Task: estimate the GW (G0W0@PBE) result for CdP2 in Pna21 ([010] axis strained by -1.5%, remaining dimensions unchanged).
Answer: computed smallest direct gap 2.397 eV
Experimentally, unstrained CdP2 (P43212) has a band gap of 2.02 eV (single crystal, 293 K).